Calculated properties

At the r²SCAN level, RbO3Cl (R3m, no. 160) (using the RbO3Br cell parameters) shows a G_VRH of 10.04 GPa, an aggregate Young's modulus Y (VRH) of 25.08 GPa, an elastic constant C11 of 33.49 GPa, an elastic constant C12 of 9.92 GPa and an elastic constant C13 of 11.70 GPa.
At the GGA-PBEsol level, 2H-SiGe (under biaxial strain of +2.4% in the (0001) plane) shows a G_VRH of 52.66 GPa, an aggregate Young's modulus Y (VRH) of 125.2 GPa, an elastic constant C11 of 140.0 GPa, an elastic constant C12 of 30.20 GPa, an elastic constant C13 of 22.95 GPa and an elastic constant C33 of 173.4 GPa.
According to GGA-PBEsol, rock-salt PbTe has a G_VRH of 27.27 GPa, an aggregate Young's modulus Y (VRH) of 68.04 GPa, an elastic constant C11 of 126.0 GPa, an elastic constant C12 of 4.30 GPa and an elastic constant C44 of 14.85 GPa. In experiments on PbTe (Fm-3m), the shear modulus is 22 GPa (cubic, 293 K, polycrystal average from single-crystal data), the Young's modulus is 56 GPa (cubic, polycrystal, 293 K, isotropic average from single-crystal data), the C11 is 107.95 GPa (single crystal, 303.2 K), the C12 is 7 GPa (single crystal, 300 K) and the C44 is 13.22 GPa (rock salt, 300 K).
According to GGA-PBEsol, LiZnN (F-43m) has a G_VRH of 93.06 GPa, an aggregate Young's modulus Y (VRH) of 224.2 GPa, an elastic constant C11 of 291.9 GPa, an elastic constant C12 of 43.67 GPa, an elastic constant C44 of 76.65 GPa and a largest normal-mode wavenumber at the simulation cell's Brillouin-zone center of 539.8 cm-1.
According to MACE-MPA-0 (machine-learned potential), MoTiN2 (molybdenum titanium nitride) (P-6m2, no. 187) has a G_VRH of 132.6 GPa, an aggregate Young's modulus Y (VRH) of 341.1 GPa, an elastic constant C11 of 533.6 GPa, an elastic constant C12 of 192.4 GPa, an elastic constant C13 of 160.3 GPa and an elastic constant C33 of 358.5 GPa.
At the GGA-PBEsol level, B1 LiCl shows a G_VRH of 23.74 GPa, an aggregate Young's modulus Y (VRH) of 58.14 GPa, an elastic constant C11 of 63.60 GPa, an elastic constant C12 of 20.97 GPa and an elastic constant C44 of 25.51 GPa. When it is measured, the shear modulus is 20.04 GPa (rock salt, 300 K, Hill average of single-crystal constants, ultrasonic pulse), the Young's modulus is 47.97 GPa (NaCl structure, polycrystal, 298 K, Voigt-Reuss-Hill average of single-crystal constants, from single-crystal elastic constants), the C11 is 49.3 GPa (at room temperature, on a single crystal), the C12 is 23.1 GPa (single crystal, 295 K) and the C44 is 24.6 GPa (NaCl structure, single crystal, 298 K, adiabatic, ultrasonic).
According to PET-OMAD-S (machine-learned potential), the Ni-Pt-Al compound Ni3PtAl4 (Im-3m, no. 229) has a G_VRH of 51.90 GPa, an aggregate Young's modulus Y (VRH) of 140.9 GPa, a largest normal-mode wavenumber at the simulation cell's Brillouin-zone center of 371.5 cm-1, a formation energy referenced to the Pm-3m phases of NiAl and PtAl of 20.27 meV/atom, a Poisson's ratio from the Hill-averaged bulk and shear moduli of 0.357 and a speed of sound (longitudinal, polycrystalline) of 5.426 km s⁻¹.
At the PET-OMAD-S (machine-learned potential) level, the Ag-Cu-Al compound AgCuAl (P3m1, no. 156) shows a G_VRH of 51.33 GPa, an aggregate Young's modulus Y (VRH) of 133.4 GPa, an elastic constant C11 of 173.8 GPa, an elastic constant C12 of 87.42 GPa, an elastic constant C13 of 66.29 GPa and an elastic constant C33 of 208.3 GPa.
According to GGA-PBEsol, rock-salt MgS (Fm-3m) has a G_VRH of 55.20 GPa, an aggregate Young's modulus Y (VRH) of 134.3 GPa, an elastic constant C11 of 154.5 GPa, an elastic constant C12 of 41.42 GPa, an elastic constant C44 of 54.33 GPa and a largest normal-mode wavenumber at the simulation cell's Brillouin-zone center of 306.7 cm-1.
At the GGA-PBEsol level, antifluorite Rb2Te (Fm-3m, no. 225) shows a G_VRH of 5.68 GPa, an aggregate Young's modulus Y (VRH) of 14.84 GPa, an elastic constant C11 of 21.09 GPa, an elastic constant C12 of 8.62 GPa and an elastic constant C44 of 5.34 GPa.
At the PET-OMAD-S (machine-learned potential) level, HfTaC2 (hafnium tantalum carbide) (P4/nmm, no. 129) shows a G_VRH of 169.0 GPa, an aggregate Young's modulus Y (VRH) of 418.7 GPa, an elastic constant C11 of 483.0 GPa, an elastic constant C12 of 221.8 GPa, an elastic constant C13 of 94.94 GPa and an elastic constant C33 of 613.4 GPa. In experiments on HfTaC2 (alloy, Fm-3m), the Young's modulus is 549 GPa (95.7% dense).
At the PET-OMAD-S (machine-learned potential) level, HfTi2C3 (I4/mmm) shows a G_VRH of 163.2 GPa, an aggregate Young's modulus Y (VRH) of 399.9 GPa, an elastic constant C11 of 452.5 GPa, an elastic constant C12 of 169.6 GPa, an elastic constant C13 of 101.2 GPa and an elastic constant C33 of 532.7 GPa.